DFT-r2SCAN run on Al12Cd4PbS21 [Fmm2, No. 42] finished: E_form = -1.11 eV atom⁻¹
a learned potential, on slabs that it relaxed and DFT didn't run on Se4Sn2Zr [Pnma, No. 62] finished: area-weighted surface energy of the Wulff shape (MLIP-relaxed slabs, no DFT relaxation) = 0.42 J/m2, relative area of the predominant {hkl} family on the equilibrium crystal shape (ECS), from MLIP-optimized slabs without DFT reoptimization = 41 %, flatness of the Wulff construction from slabs optimized with a machine-learned interatomic potential and not with DFT = 1.05, elongation of the equilibrium crystal shape from slabs relaxed with a machine-learned potential rather than DFT = 1.62, Wulff shape sphericity (MLIP-relaxed slabs, no DFT relaxation) = 0.88
DFT-r2SCAN run on Ca2CoGe5La4 [P2_1/m, No. 11] finished: mean atomic volume = 26.1 Å^3/atom
r2SCAN+rVV10, against HSE06's band edges run on Ga2SeS [R3m], interstitial H finished: donor CTL below the CB minimum = 1.30 eV, acceptor ionization energy = 0.87 eV, deepest defect level measured from the nearest band edge = 0.87 eV, formation energy of H_i⁺ at the VBM = 1.03 eV
DFT-PBEsol run on AsBiO4 [P2_1/m, No. 11] finished: mean atomic volume = 14.7 Å^3/atom [experiment: AsBiO4 (P21/c): volume = 13.35 Å³/atom (diffraction)]
r2SCAN+rVV10 run on TlGa2(BO3)3 [P-3c1] finished: mass per unit volume = 6.10 g/cc, energy above the convex hull of competing phases = 8 meV atom⁻¹, cohesive energy (E_coh) = 5.68 eV atom⁻¹
DFT-r2SCAN run on BaF6Ir [R-3, No. 148] finished: mass per unit volume = 6.43 g/cc, energy above the convex hull of competing phases = -118 meV atom⁻¹, cohesive energy (E_coh) = 4.53 eV atom⁻¹
DFT-r2SCAN run on As4Li3O12 [P-1, No. 2] finished: mass per unit volume = 4.58 g/cc, energy above the convex hull of competing phases = 94 meV atom⁻¹, cohesive energy (E_coh) = 4.13 eV atom⁻¹
r2SCAN with the RPA's correction run on GeP2Zn [P-4m2, No. 115], V_Zn (q = 0) finished: Zn vacancy formation energy with RPA correction = 2.91 eV
r2SCAN+rVV10 run on MgCl2·2H2O [C2/m, No. 12] finished: magnetic moment per atom = 0.00 μB/atom
r2SCAN with spin-orbit coupling run on ordered In0.25Ga0.75Sb0.75As0.25 [Pmn2_1, No. 31] finished: spin splitting at the top of the valence band with the r2SCAN meta-GGA = 0.000 meV, r²SCAN linear spin-splitting constant α_VBM = 0.09 eV Å, Rashba contribution to the spin texture at the valence band edge (r2SCAN) = 98 %, single-axis spin fraction at the valence band edge in r²SCAN = 63 %, overall proportion of VBM spin polarization along one axis from r2SCAN = 51 %
DFT-r2SCAN run on O6OsRa2 [P-3m1, No. 164] finished: magnetic moment per atom = 0.00 μB/atom
r2SCAN+rVV10, against HSE06's band edges run on CuHgTeI [Pna21], interstitial H finished: donor CTL below the CB minimum = 1.03 eV, acceptor ionization energy = 0.68 eV, deepest defect level measured from the nearest band edge = 0.68 eV, formation energy of H_i⁺ at the VBM = 1.14 eV
r2SCAN+rVV10 run on Ra2P2S6 [P21/c] finished: mass per unit volume = 4.46 g/cc, energy above the convex hull of competing phases = -64 meV atom⁻¹, cohesive energy (E_coh) = 4.26 eV atom⁻¹
DD-RSH-CAM with spin-orbit coupling run on K12Cd6Te11 [Cm] finished: calculated Eg^dir − Eg (DD-RSH-CAM) = 0.00 eV
r2SCAN+rVV10 run on Bi4C8CdGa4Hf12Ta2 [P2/m, No. 10] finished: ⟨γ⟩_Wulff = 0.47 J/m2, fraction of the Wulff shape covered by the predominant {hkl} family = 82 %, ECS flatness = 8.04, Wulff shape elongation = 1.01, sphericity (Wulff construction) = 0.48
DFT-r2SCAN run on AlB5Cr4 [Cmcm, No. 63] (remark: the magnetic order is undecided) finished: max. atomic moment = 1.60 μB, magnetic polarization J = 0.00 T, unsigned degree of spin polarisation at EF = 0.00 %, FM stabilisation energy against the most favourable competing order = -4 meV per magnetic atom
DFT-r2SCAN run on Ca3O5Si [P4/nmm, No. 129] finished: mean atomic volume = 13.7 Å^3/atom [experiment: Ca3O5Si (Cm): volume = 13.36 Å³/atom (diffraction)]
DFT-r2SCAN run on Li5Hf3N6 [P31m] finished: bulk modulus B = 145 GPa
DFT-r2SCAN run on Pt27Cu5 [P4/mmm], (101) surface finished: surface formation energy = 1.89 J/m2
DFT-r2SCAN run on Ca2GeO5Zn [Pnma, No. 62] finished: E_form = -2.42 eV atom⁻¹
HSE06 with spin-orbit coupling where it matters, at 300 K run on ordered Mg0.7Zn0.3O [P-6m2, No. 187] finished: HSE06 electron DOS mass = 0.35 m0
r2SCAN+rVV10 run on O3TaTl(110) surface [Pm-3m, No. 221] finished: surface formation energy = 0.98 J/m2
DFT-r2SCAN run on HfO6Ti2 [P-31m, No. 162] finished: calculated band-gap energy = 3.09 eV